DFT results

Cu2ClBr in Amm2 | PBEsol | heat of formation -0.21 eV per atom
Ir2AgCuAl12 in P3m1 | vdW-DF-C09 (remark: doubtful: it includes the strain energy of another functional's geometry) | heat of formation -0.25 eV per atom
SrCaHf2O6 in P4mm | r2SCAN+rVV10 (remark: doubtful: it includes the strain energy of another functional's geometry) | heat of formation -3.71 eV per atom
MgZn5O6 in P3m1 | PBEsol | heat of formation -1.67 eV per atom
Al3Co in Imm2 | revTPSS (remark: doubtful: it includes the strain energy of another functional's geometry) | heat of formation -0.21 eV per atom [experimental value: Al3Co (phase not stated): formation enthalpy -36.4 kcal/mol (298 K)]
NaLiNbO2 in P3m1 | PBEsol (remark: doubtful: it includes the strain energy of another functional's geometry) | heat of formation -1.75 eV per atom
Ta2O5 in Pmm2 | r2SCAN | heat of formation -3.07 eV per atom [experimental value: Ta2O5 (phase not stated): formation enthalpy -2090 kJ/mol, or -3.094 eV/atom (298 K)]
Sn2GePb5 in Pmm2 | PBEsol | heat of formation 0.23 eV per atom
Rb2YAuCl6 in Fm-3m | SevenNet-0 (machine-learned potential) | heat of formation -1.76 eV per atom
SnAlGe2 in Pmm2 | r2SCAN (remark: doubtful: it includes the strain energy of another functional's geometry) | heat of formation 0.31 eV per atom
Hf2RhGa in Pmmm | PBEsol | heat of formation -0.61 eV per atom
TaWNbP3 in Cm | LAK (remark: doubtful: it includes the strain energy of another functional's geometry) | heat of formation -0.75 eV per atom
Hf2SnSe6 in P-3m1 | rev-vdW-DF2 | heat of formation -1.01 eV per atom
W2MoV3Si3 in I4mm | optB88-vdW (remark: doubtful: it includes the strain energy of another functional's geometry) | heat of formation -0.10 eV per atom
LaNi6Si4 in P-6m2 | PBE | heat of formation -0.64 eV per atom
HfMo2Se6 in P-3m1 | PBE (remark: doubtful: it includes the strain energy of another functional's geometry) | heat of formation -0.66 eV per atom
SiC in P63/mmc | PBEsol | heat of formation 0.43 eV per atom [experimental value: SiC (phase not stated): formation enthalpy -67 kJ/mol (298 K)]
MnFe2Co9 in P4/mmm | PBE | heat of formation 0.04 eV per atom
TaMoCo6 in P4/mmm | LDA (remark: doubtful: it includes the strain energy of another functional's geometry) | heat of formation -0.20 eV per atom
MoNbS2Se2 in P3m1 | PBE+D3(BJ) | heat of formation -0.91 eV per atom
Ga4AlP5 in I-4 | PBEsol | heat of formation -0.44 eV per atom
WTa2Ge2Si4 in C2 | PBEsol (remark: doubtful: it includes the strain energy of another functional's geometry) | heat of formation -0.37 eV per atom
Sn2CO6 in C2 | r2SCAN | heat of formation -1.34 eV per atom
Heusler MnCo2Si | PET-OMat-S (machine-learned potential) | heat of formation -0.45 eV per atom [experimental value: formation enthalpy -169.6 kJ/mol (powder, 298 K, high-temperature direct synthesis calorimetry)]